Formula, Space group, System, Method, Result, observed
TiNbAlC, P-6m2, "+1% biaxial strain in the (0001) plane, other dimensions held", DFT (PBEsol), calculated VBM–CBM gap 0.00 eV, -
Ti2ZrMoSi4, C2/m, -, DFT (r2SCAN), volume per atom 15.8 Å3/atom, -
Cu2MnGaSe4, I-4, -, DFT (PBEsol), electronic density of states near the Fermi level (within about 0.2 eV) 0.342 states/eV per atom; spin polarisation in the vicinity of the Fermi level 99.15 %; maximum local spin moment 4.051 μB, -
NaLiVO2, Cm, +0.75% uniaxial strain along [010], DFT (PBE), magnetic moment per atom 0.00 μB/atom, -
Li3Ag3Sn2, Pmm2, +2% biaxial strain in the (001) plane, DFT (PBEsol), electronic density of states near the Fermi level (within about 0.2 eV) 0.252 states/eV per atom; energy difference ΔE with respect to the unstrained lattice 3.983 meV/atom; half-trace of the in-plane stress tensor (compression negative) 1.958 GPa, -
MgZn3O4, Amm2, +1.5% uniaxial strain along [001], DFT (PBE), calculated VBM–CBM gap 1.23 eV, "Mg0.25Zn0.75O (alloy, wurtzite, P63mc): band gap = 3.8 eV (film, 300 K, optical absorption)"
CaMg9Co2, P6/mmm, +1.6% uniaxial strain along [1-100], CHGNet 0.3.0 (machine-learned potential), energy difference ΔE with respect to the unstrained lattice 0.447 meV/atom; uniaxial stress σ (positive in tension) 0.334 GPa, -
MgPtMnO4, Imma, no spin, DFT (PBEsol), volume per atom 11.1 Å3/atom, -